Simulation summary

| compound | symmetry | system | theory | remark | result | lab value |
|---|---|---|---|---|---|---|
| CsMnI3 | P63/mmc | - | PW91 | - | largest spin moment on one atom 4.224 μB | ordered moment = 3.7 μB (powder, for Mn, neutron diffraction) |
| ThCr2Si2-type Co₂LaP₂ | I4/mmm | Cl incorporated on the P sublattice (Cl_P), 25% Cl | PBE | - | density of states within about 0.4 eV of the Fermi level 0.833 states/eV per atom | - |
| tetragonal K₃Cs | P4/mmm | - | PBE+D3(BJ) | - | energy of formation 0.0 eV per atom | - |
| orthorhombic PtHfSi(010) slab | Pnma | 5.8 Å film | PBE | doubtful: it includes the strain energy of another functional's geometry | surface energy 2.3 J/m² | - |
| trigonal AlGaCu₂O₄ | P-3m1 | - | SevenNet-l3i5 (machine-learned potential) | - | volume 11 Å³ per atom | - |
| rhombohedral Tl₂O | R-3m | 2D form, 2 layers | r2SCAN+D4 | - | ionization potential 4.9 eV | - |
| B2NP | R3m | - | PBEsol | - | shear modulus (Hill average) 186.9 GPa; Young's modulus (Hill average) 437.8 GPa; elastic constant C11 441.6 GPa; elastic constant C12 96.22 GPa; elastic constant C13 80.35 GPa; elastic constant C33 616.3 GPa | - |
| orthorhombic NbTaHfC₃(010) slab | Imm2 | 9.0 Å film | r2SCAN | - | density of states within about 0.2 eV of the Fermi level 0.218 states/eV per atom | - |
| hexagonal MoWSe₄ | P-6m2 | Sb incorporated on the Se sublattice (Sb_Se) (next to 3 Mo), 1 in 16 | PBE+D3(BJ) | - | calculated widest gap near the Fermi level 0.694 eV; calculated gap between filled and empty levels 0.000 eV | Mo0.5W0.5Se2 (monolayer, P63/mmc): optical gap = 1.57 eV (monolayer, 300 K, photoluminescence) |
| Bi₄Te₃S₃ | - | 2D form | PBE | - | ionization potential 5.5 eV | - |
| monoclinic Ga₆Te₄SeS | Cm | - | PBE+D3(BJ) | - | hole mass (harmonic mean over directions) 0.350 m_e; energy of mixing from Ga3Te2Se and Ga3Te2S in the C2/m structure 0.549 meV/atom | - |
| trigonal Ge₇Si₅ | P3m1 | neutral vacancy on the Ge sublattice (V_Ge) (site 2 of 7), 48-atom cell, Ge-rich | WC | doubtful: it includes the strain energy of another functional's geometry | defect formation energy 2.8 eV | - |